With r2SCAN, we obtain for Ba2Cu2PaS5 (C2/m) a volume of 23.4 Å³/atom.
With r2SCAN, we obtain for TlPdF<sub>4</sub> (C2/c) a volume of 15.6 Å³/atom.
With r2SCAN, we obtain for Cu<sub>3</sub>GeO<sub>4</sub> (Cm) a volume of 11.6 Å³/atom.
With r2SCAN, we obtain for Ba2CaAl (Imm2) a volume of 44.5 Å³/atom.
With r2SCAN, we obtain for V4FeRh (P4/mmm) a volume of 13.2 Å³/atom.
With r2SCAN, we obtain for La2Pd4Pt2Si (I4/mmm) a volume of 18.9 Å³/atom.
Calculations on Ca<sub>2</sub>PtTe<sub>4</sub>O<sub>10</sub>Cl<sub>2</sub> (P-1) with r2SCAN yield a volume of 17.2 Å³/atom.
Calculations on BaPt2GaGe (P4/nmm) with r2SCAN yield a volume of 21.0 Å³/atom.
With r²SCAN+rVV10, we obtain for BaCdBiF (P4/nmm) a volume of 26.3 Å³/atom.
With r²SCAN+rVV10, we obtain for K<sub>3</sub>FeSe<sub>3</sub> (P2<sub>1</sub>/c) a volume of 29.8 Å³/atom. When it is measured, the volume is 30.46 Å³/atom (diffraction).
Calculations on Ba3ScZn4 (P4/mmm) with r2SCAN yield a volume of 28.9 Å³/atom.
Calculations on NbBi<sub>2</sub> (C2/m) with r²SCAN+rVV10 yield a volume of 25.1 Å³/atom.
With r2SCAN, we obtain for BiInO3 (Pcca) a volume of 15.6 Å³/atom. In the lab, BiInO3 (Pna21) shows a volume of 13.99 Å³/atom (diffraction).
Calculations on 4H-ZnSe with r2SCAN yield a volume of 22.8 Å³/atom. As measured, ZnSe (F-43m) has a volume of 22.76 Å³/atom (diffraction).
Calculations on NaTlNpF<sub>6</sub> (P-31c) with r2SCAN yield a volume of 20.0 Å³/atom.
With r2SCAN, we obtain for La<sub>3</sub>NpO<sub>8</sub> (Cmcm) a volume of 15.0 Å³/atom.
With r2SCAN, we obtain for C49 HfSi<sub>2</sub> a volume of 16.2 Å³/atom. In experiments on it, the volume is 16.23 Å³/atom (diffraction).
With r²SCAN+rVV10, we obtain for CsIn3Br8 (P-3m1) a volume of 47.0 Å³/atom.
With r2SCAN, we obtain for CaCuAu<sub>3</sub> (I4mm) a volume of 19.9 Å³/atom.
Calculations on Sc<sub>4</sub>IrAg<sub>3</sub> (R-3m) with r2SCAN yield a volume of 19.0 Å³/atom.
Calculations on Ca<sub>2</sub>Pd<sub>3</sub>Ga<sub>4</sub>Al (P-4m2) with r2SCAN yield a volume of 18.9 Å³/atom.
With r2SCAN, we obtain for Pd8In2Ge (Immm) a volume of 16.2 Å³/atom.
Calculations on ordered Cs<sub>0.5</sub>Li<sub>0.5</sub>LaO<sub>2</sub> (Cmcm) with r2SCAN yield a volume of 17.8 Å³/atom.
Calculations on K3TlTh2S6 (C2/m) with r²SCAN+rVV10 yield a volume of 28.8 Å³/atom.
Calculations on Ti3V2P3 (P63/mcm) with r2SCAN yield a volume of 13.5 Å³/atom.
Calculations on NaNpO(PO<sub>4</sub>) (C2/c) with r2SCAN yield a volume of 14.4 Å³/atom.
Calculations on C<sub>6</sub>H<sub>8</sub>N<sub>2</sub>O (P2<sub>1</sub>/c) with r²SCAN+rVV10 yield a volume of 8.8 Å³/atom. Experiment gives C6H8N2O (P21/c) a volume of 9.36 Å³/atom (297 K, diffraction).
With r2SCAN, we obtain for Na<sub>3</sub>MnAs<sub>2</sub> (Ibam) a volume of 23.9 Å³/atom.
Calculations on ZrTi<sub>2</sub>Mn (Immm) with r2SCAN yield a volume of 16.7 Å³/atom.
With r2SCAN, we obtain for NbMnSi (P-62m) a volume of 14.4 Å³/atom. Experiment gives it a volume of 14.07 Å³/atom (diffraction).
With r2SCAN, we obtain for Sr<sub>3</sub>Ni<sub>4</sub>Ir<sub>2</sub> (C2/m) a volume of 20.0 Å³/atom.
With r2SCAN, we obtain for TaRhPd6 (I4/mmm) a volume of 14.9 Å³/atom.